Computed values

formula & space group & theory & volume per atom [Å3/atom] & measured \\
\hline
Mg3 Sb2 & P$\bar{3}$m1, No. 164 & vdW-DF2 & 28.4 & volume = 26.18 Å³/atom (diffraction) \\